formula & symmetry & system & theory & calculated bandgap energy [eV] & measured \\
\hline
TiPdTe4 & P2/m & on the lattice of TiFeTe4 & HSE03 & 0.00 & - \\
diamond cubic Si & Fd-3m & - & GW (G₀W₀@PBE) & 1.12 & band gap = 1.1 eV (diamond cubic) \\
VMoS$_{4}$ & - & 2D sheet, uniaxially strained in-plane by -1%, normal to a shortest lattice vector & optB86b-vdW & 0.00 & - \\
paraelectric TaLiO$_{3}$ & - & under uniaxial strain of -1% in the [0001] direction & r2SCAN & 3.79 & unstrained TaLiO3 (R3c): band gap = 4.7 eV \\